Calculated properties

With GGA-PBEsol, we obtain for ordered ZnS₀.₅Se₀.₅ (P4̄m2, No. 115) (-3% biaxial strain in the (001) plane) a compression modulus of 81 GPa.
With PET-OMAD-S (machine-learned potential), we obtain for ordered Ga₀.₅Al₀.₅N (P4/mmm, No. 123) a compression modulus of 229 GPa.
Experiment gives PbTe (Fm-3m) a bulk modulus of 40.9 GPa (cubic, 302 K). Calculations on rock-salt lead telluride (Fm3̄m, No. 225) with GGA-PBE yield a compression modulus of 39 GPa.
With PET-OMat-S (machine-learned potential), we obtain for Ca₂PCl (R3̄m, No. 166) a compression modulus of 34 GPa.
Calculations on CuPt-ordered InP₀.₅As₀.₅ with PET-OMAD-S (machine-learned potential) yield a compression modulus of 59 GPa.
As measured, MgSe (Fm-3m) has a bulk modulus of 62.8 GPa (powder, energy-dispersive X-ray diffraction under pressure). With GGA-PBEsol, we obtain for rock-salt MgSe (Fm-3m) a compression modulus of 66 GPa.
With GGA-PBEsol, we obtain for TiSiC₂ (P4̄m2, No. 115) (-1% biaxial strain in the (110) plane) a compression modulus of 199 GPa.
Calculations on AgCuSn₂ (P3̄m1, No. 164) with r²SCAN yield a compression modulus of 74 GPa.